Calculations on beta-Ga2Se3 (+2% axial strain in the [001] direction) with HSE yield a theoretical direct band gap of 2.101 eV. In the lab, unstrained Ga2Se3 (Cc) shows a band gap of 2.28 eV (optical absorption edge). With r²SCAN, we obtain for Sr2Mg2ZnGa3Si4 [Cm] a density ρ of 4.133 g/cm^3, an average distance from each atom to its closest neighbor of 2.710 Å, a length of lattice vector a of 16.10 Å, a b of 4.532 Å, a lattice constant c of 7.592 Å and a β (conventional cell) of 117.7 degrees. Calculations on La4CuO7 [C2/m, no. 12] (at 20 GPa) with PBEsol+DMFT yield a largest long-lived d-shell local moment in the paramagnetic state of 0.090 μB, a largest instantaneous d-electron local moment of 0.754 μB and a mass enhancement m*/m of 1.423. With HSE, we obtain for Pd4MnNi4 [I4/mmm, no. 139] a magnetic moment per atom of 0.95 μB per atom. Calculations on HfPd [P4/nmm, no. 129] with r²SCAN yield a DOS within ~0.2 eV of EF of 0.757 states/eV per atom, an average electron speed at the Fermi level of 2.689 10⁵ m/s, a Hill shear modulus of 57.10 GPa, an isotropic Young's modulus in the Voigt–Reuss–Hill (VRH) scheme of 151.2 GPa, an elastic tensor component C11 of 183.5 GPa and an elastic tensor component C12 of 128.3 GPa. Calculations on ordered CdAl1.5Ga0.5Te4 [C2, no. 5] (constrained to the Mg2Al3GaTe8 lattice) with TASK yield a theoretical electronic band gap of 2.48 eV. Calculations on HfVPt2Se8 [P2/m, no. 10] (alternating spin-up and spin-down (010) planes) with HSE06+D3(BJ) (remark: doubtful: it includes the strain energy of another functional's geometry) yield an energy relative to the ferromagnetically initialized configuration of 37.81 meV per V atom. With M05, we obtain for tetradymite-type Sb2SeTe2 [R-3m] (+3.6% shear strain between [1-100] and [0001]) a theoretical electronic band gap of 1.09 eV. In experiments on unstrained Sb2SeTe2 (R-3m), the band gap is 0.34 eV (296 K, optical transmission). Calculations on ordered In0.2Al0.8As0.2P0.2Sb0.6 [P1, no. 1] (P1 ordering, 60% unlike pairs) with DFT-LDA (remark: doubtful: it includes the strain energy of another functional's geometry) yield a ΔEf of -0.25 eV atom⁻¹. Calculations on MoFeIrPb [R3m, no. 160] with r²SCAN (remark: doubtful) yield a DOS within ~0.4 eV of EF of 0.697 states/eV per atom and a maximum site-projected spin moment of 3.146 μB. With optPBE-vdW, we obtain for ordered ZnSn0.5Si0.5As2 [I-4, no. 82] a ΔEf of -0.18 eV atom⁻¹. With GGA-PBEsol, we obtain for Co3Ni4Pt [P2/m, no. 10] a ΔEf of -0.03 eV atom⁻¹.